When monoclinic Ag$_{24}$P$_7$RuTe$_{32}$ [#8] is calculated with r2SCAN+rVV10, the formation energy is 0.04 eV per atom.
We ran r²SCAN on orthorhombic MoNi$_3$ [#59] and found that its volume is 11.5 Å³ per atom. In the lab, it shows a volume of 11.90 Å³/atom (diffraction).
We ran G₀W₀@r2SCAN (with r2SCAN's spin-orbit coupling added) on tetragonal AgGaGeSe$_4$ [#82] and found that its calculated least direct gap by G0W0 with spin-orbit coupling is 2.30 eV and its calculated excess of the least direct gap over the band gap by G0W0 with spin-orbit coupling is 0.00 eV.
We ran r²SCAN on rhombohedral Al$_3$CuSc$_2$ [#166] and found that its mean energy of a set of vacancies is 1.74 eV.
When orthorhombic InPdZn (130) [#63] is calculated with RPBE (remark: relaxed again to a volume 9% larger than its try's), the adsorption energy of H by RPBE is 0.15 eV, the adsorption energy of OH by RPBE is 0.05 eV and the adsorption energy of H less that of OH by RPBE is 0.10 eV.
We ran r²SCAN on orthorhombic Nb$_2$O$_7$Rb$_2$Sr [#42] and found that its density is 5.09 g/cm³, its energy above competing phases is -37 meV/atom and its cohesive energy is 5.87 eV/atom.
When monoclinic Ba$_2$S$_4$Sn [#14] is calculated with r²SCAN, the electronic permittivity by r2SCAN is 4.95.
When triclinic Bi$_{16}$CrO$_{56}$Sn$_{15}$ [#2] is calculated with r²SCAN (remark: the magnetic order is undecided), the largest atomic moment is 1.73 μB and the magnetisation is 0.02 T.
We ran r²SCAN on hexagonal IrZn [#187] and found that its bulk modulus is 234 GPa.
We ran r²SCAN on tetragonal Bi$_2$O$_4$Pd (111) [#130] and found that its surface energy is 0.64 J/m².
When tetragonal Cl$_2$Cs$_2$I$_4$Tc [#139] is calculated with HSE, the calculated band gap is 1.85 eV.
When the (111) surface of Ba3Ge5 [Cmcm] is calculated with r²SCAN, the surface energy is 0.54 J/m².
We ran r²SCAN on α-Bi$_2$O$_5$Se [#39] and found that its density is 7.40 g/cm³, its energy above competing phases is -52 meV/atom and its cohesive energy is 3.86 eV/atom.
When a neutral nitrogen-site vacancy (V$_\text{N}$) in cubic CsN$_2$W [#227] is calculated with r²SCAN, the change of the net moment by a vacancy is 0.00 μB.
We ran r²SCAN on the (11-1) surface of K2NaFeO3 [C2/m] and found that its surface energy is 0.44 J/m².
We ran r²SCAN on rhombohedral Nb$_6$O$_{21}$Sr$_7$ (0001) [#148] and found that its surface energy is 0.78 J/m².